r2SCAN gives the (401) face of HfZr2 in Cm, monoclinic a specific surface energy of 1.95 J m-2. r2SCAN predicts that CaNd4S5F4 in P4/nmm, tetragonal has a ΔE_f of -3.22 eV per atom. r2SCAN+rVV10 predicts that cubic CsSrCl3 has a volumetric mass density of 3.05 g/cm3, an E_hull (compound itself excluded from the hull) of 36 meV/atom and a cohesive energy of 4.01 eV per atom. r2SCAN gives Ag3Cd2 in P-3m1, trigonal a ΔE_f of -0.01 eV per atom. RPBE gives Hf5GaGe3 in P63/mcm (compare: mixture) a bandgap computed using the RPBE functional of 0.00 eV. band alignment in G0W0 (on r2SCAN's bands) gives the (010) surface of Sillén-type BaBiO2Br in Cmcm a G0W0 ionization potential of 7.32 eV and a one-shot GW electron affinity at the most stable facet of 2.50 eV. r2SCAN+rVV10 gives TiNF in R-3m a volumetric mass density of 4.06 g/cm3, an E_hull (compound itself excluded from the hull) of 160 meV/atom and a cohesive energy of 5.95 eV per atom. r2SCAN predicts that the (01-12) face of LiMgF3 in R-3, rhombohedral has an ionisation energy of 8.39 eV. PBE (216 sites) predicts that NV⁻ in 3C-SiC with side Sn and back Sn+Sn at (+0.6, +0.6, 0)% strain has an axial zero-field splitting of 1050 MHz and a rhombic zero-field splitting parameter E of 65.1 MHz. PET-MAD, on a structure that it relaxed and DFT didn't predicts that the (001) surface of Pa2NiGa4Te2 in I4/mmm has a ΔE_ads of H* (MLFF energy, MLFF-optimised geometry) of -0.20 eV, a CO adsorption energy from relaxation with a machine-learned potential of -0.91 eV and a ΔE_ads(H) − ΔE_ads(CO) (MLIP energies, MLIP-relaxed geometry) of 0.71 eV. r2SCAN+rVV10 predicts that Mo2O4(P2O7) in P2_1/m, monoclinic has a volumetric mass density of 3.68 g/cm3, an E_hull (compound itself excluded from the hull) of 13 meV/atom and a cohesive energy of 5.56 eV per atom. r2SCAN+rVV10 gives GdOBr in Pmmn, orthorhombic a volumetric mass density of 5.74 g/cm3, an E_hull (compound itself excluded from the hull) of 128 meV/atom and a cohesive energy of 5.96 eV per atom. golden rule with model ε(q) on k·p from HSE with spin-orbit coupling, exact exchange interpolated by composition predicts that Ga2In2As3Sb (strain: −1%) has a log10 of the direct electron Auger coefficient C_n of -27.07 cm⁶/s and a log10(direct Auger coefficient C_p) of -26.70 cm⁶/s. PBEsol predicts that Al2O3: α-Al2O3 with 1 N added and 3 O removed, in charge state +1, structure 62be73 has an energy change from the start of -0.04 eV. HSE06, with the vacuum from r2SCAN+rVV10 predicts that the (10-10) face of LaB2N3 in P6/mmm, hexagonal has an ionisation energy calculated with HSE06 of 5.46 eV and an E_vac − E_CBM (HSE06, most stable face) of 4.31 eV. r2SCAN predicts that Ca5Si2N6 in C2/m, monoclinic has a volume per atom of 14.2 Å³ per atom. r2SCAN gives melilite-type Ca2MgGe2O7 a magnetization M of 0.00 μB/atom. In the lab, Pb(IO3)2 (phase not stated) shows a density of 6.5 g/cm³. r2SCAN+rVV10 predicts that Pb(IO3)2 in P-3, trigonal has a volumetric mass density of 6.55 g/cm3, an E_hull (compound itself excluded from the hull) of 46 meV/atom and a cohesive energy of 3.19 eV per atom. Measurements on CsLuO2 (phase not stated) find a density of 7.8 g/cm³. r2SCAN+rVV10 predicts that CsLuO2 in P63/mmc has a volumetric mass density of 8.12 g/cm3, an E_hull (compound itself excluded from the hull) of -18 meV/atom and a cohesive energy of 5.72 eV per atom. r2SCAN gives the (110) face of BaIr2Al4 in I4/mcm, tetragonal a specific surface energy of 0.92 J m-2. r2SCAN+rVV10 predicts that Ca4CdO5 in I4/m has a volumetric mass density of 4.35 g/cm3 and a cohesive energy of 5.34 eV per atom. r2SCAN gives GaP grown in a hydrogen ambient (10^−2 bar, 1000 °C, anion share 0.4) with Zn at a doping level of 10^17.6 cm⁻³ and given a post-growth anneal at 500 °C a decimal logarithm of the hole number density per cubic centimetre of 17.53, an acceptor level above the valence band maximum of 0.0431 eV and a solute supersaturation Δμ of -1.27 eV. When AgTaS3 (Cmcm) is measured, the volume is 18.39 Å³/atom (diffraction). r2SCAN gives AgTaS3 in Cmcm a volume per atom of 18.6 Å³ per atom. HSE06 configuration-coordinate curves (equal parabolas), with PBE+U band edges corrected to HSE06 gives C in AlN a hole-capture barrier energy of 0.581 eV.